monoclinic GaAlS2Se in Cm by PET-OMAD-S (machine-learned potential) -> lowest optical phonon frequency at Γ (imaginary shown as negative) 73.01 1/cm
rhombohedral CdIn4P4S in R3m by DFT-PBEsol (remark: without LO-TO splitting) -> maximum zone-center phonon frequency (no LO-TO splitting) 326 1/cm
tetragonal TiMoRh3Co3 in P-4m2 by DFT-r2SCAN -> room-temperature resistivity 13.2 μΩ-cm
tetragonal IrNiSn4 in P4/mmm by DFT-PBEsol -> formation energy -0.27 eV per atom
beta-gallium oxide in C2/m, -1.5% equibiaxial strain in (010) by PET-OMAD-S (machine-learned potential) -> volume 10.4 Å^3/atom; vs measured: unstrained Ga2O3 (C2/m): volume = 10.44 Å³/atom (273 K, diffraction)
tetragonal Zr2Co in I4/mmm, lattice fixed to that of Ti2Co by DFT-r2SCAN -> density of states N(E) averaged over approximately EF ± 0.2 eV 0.834 states/eV per atom, Fermi-surface average of vF 3.738 10⁵ m/s
rhombohedral MgZn4SSe4 in R3m, at p = 1.5 GPa by DFT-r2SCAN -> lowest optical phonon frequency at Γ (imaginary shown as negative) 34.39 1/cm, average electronic part of the relative permittivity 5.731, zero-frequency electronic refractive index (directional average) 2.394, ne − no -0.028
alpha-rhombohedral boron, +2.4% biaxial (0001) strain at constant perpendicular cell length by DFT-PBEsol -> strain-induced change in total energy 14.02 meV/atom, mean in-plane stress σ∥ (positive = tensile) 12.32 GPa
orthorhombic Hg2ZnSe3 in Imm2 by DFT-HSE06 -> computed band gap 0.50 eV
tetragonal calcium carbide (CaC2) in P42/mnm by LC-ωPBE -> computed band gap 8.45 eV
Tl2TeCl2Br4 in I4/m by PET-OMat-S (machine-learned potential) -> volume 35.1 Å^3/atom
rhombohedral magnesium hexafluorostannate (MgSnF6) in R-3 by DFT-HSE06 -> volume 14.6 Å^3/atom
Au3In4 in Cmmm by PET-OMAD-S (machine-learned potential) (remark: doubtful: it relaxed to a cell whose proportions differ from the given one's by over 8%) -> bulk modulus B 61 GPa
tetragonal CsMgSb in P4/nmm by PET-OMAD-S (machine-learned potential) -> lowest optical phonon frequency at Γ (imaginary shown as negative) 52.82 1/cm
WV2S5Te in Cm by HSE06+D3(BJ) -> net spin moment 0.22 Bohr magnetons per atom
tetragonal Hf4RhZn in P4/mmm by DFT-PBEsol -> room-temperature resistivity 27.1 μΩ-cm
tetragonal SrNiGaGe2 in I4mm by DFT-r2SCAN -> density of states N(E) averaged over approximately EF ± 0.2 eV 0.309 states/eV per atom, orientationally averaged unscreened plasma frequency 4.357 eV, Drude plasma frequency for light polarized in the basal plane 4.183 eV, c-axis unscreened plasma energy 4.687 eV, ρ0λ averaged over transport directions 18.83 10⁻¹⁶ Ω m², ρλ perpendicular to the c-axis 20.33 10⁻¹⁶ Ω m²
Zn4HgTe5 in R3m by Stillinger-Weber (force field) -> bulk modulus B 50 GPa
rhombohedral ScCa2BiO6 in R3 by PET-OMat-S (machine-learned potential) -> volume 13.7 Å^3/atom
tetragonal Ti2MoAl in P4/mmm by DFT-r2SCAN -> formation energy -0.37 eV per atom
monoclinic Mg3CuS3Se in Cm by DFT-PBEsol -> Debye characteristic temperature from elastic data 236.0 K
hexagonal SrNi in P63/mmc, lattice fixed to that of BaNi by DFT-PBEsol (remark: doubtful) -> lowest optical phonon frequency at Γ (imaginary shown as negative) -73.89 1/cm
cubic Fr2KScI6 in Fm-3m, lattice fixed to that of Fr2KYI6 by SCAN -> computed smallest valence-to-conduction band gap at the same k-point 2.728 eV
triclinic Li2CaMgBr4Cl2 in P1, -2% strain applied along the [010] axis by DFT-r2SCAN -> strain-induced change in total energy 1.145 meV/atom, uniaxial stress (tension positive) -0.743 GPa